First-principles data

CoAg2Cu (R3m), -1% uniaxial strain along [0001] by EAM (force field) => volume 14.5 Å³/atom
cotunnite HfO2, under biaxial strain of -1.5% in the (100) plane by PET-MAD-S 1.6 (machine-learned potential) => volume 9.7 Å³/atom; vs experiment: unstrained HfO2 (P21/c): volume 11.53 Å³/atom (diffraction)
Si2CGe (No. 156) by PBE => volume 15.6 Å³/atom
Bi3SbSeTe5 (No. 8), (100)-plane biaxial strain: +2%, cell clamped out of plane by PBE+D3(BJ) => mean nearest-neighbor separation 3.040 angstrom, shortest bond length from Se to its first coordination sphere 2.870 angstrom, distance from Se to its farthest first-shell neighbor 2.931 angstrom
Al5P4As (No. 82) by GW (G0W0@PBE) => calculated smallest valence-to-conduction band gap at the same k-point 2.691 eV
SnCaF4 (No. 129) by HSE06@PBE => calculated electronic band gap 4.42 eV
CuScS2 (No. 156), -2.4% [0001] uniaxial strain by RPBE => volume 18.8 Å³/atom; vs experiment: unstrained CuScS2 (P3m1): volume 18.40 Å³/atom (diffraction)
CoIrRuTa (No. 47), +3.6% [010] uniaxial strain by WC => electronic density of states near the Fermi level (within about 0.2 eV) 0.898 states/eV per atom, Fermi velocity averaged over the Fermi surface 3.719 10⁵ m/s
MoWS4 (No. 6), under biaxial strain of +0.5% in the (001) plane by GFN1-xTB (tight binding) => calculated electronic band gap 1.34 eV; vs experiment: unstrained MoWS4 (alloy, P63/mmc): band gap 1.4 eV (photoluminescence at ambient conditions)
cubic CsO4Cl (No. 216), (111)-plane biaxial strain: +3.6%, cell clamped out of plane by PBE => E(ε) − E(0) 1.976 meV per atom, avg. in-plane stress (+ = tension) 0.676 GPa
VInO4 (No. 65), at the lattice parameters of FeVO4 by PBE => mean nearest-neighbor separation 1.817 angstrom, mean distance between the indium site and the 6 closest atoms 2.001 angstrom
AlFeLa2O6 (No. 123), at a pressure of 6 GPa by PBE (remark: doubtful) => maximum spin magnetic moment on a single atom 2.223 μ_B